## C6H6In2I2Se4 (space group P-1, triclinic), pressure: 1 GPa
r2SCAN+D4 results
atomic volume: 18 A^3/atom

## chalcopyrite InCuS2 (space group I-42d, tetragonal)
DFT-LDA results
atomic volume: 20 A^3/atom
lab value: volume 21.22 Å³/atom (diffraction)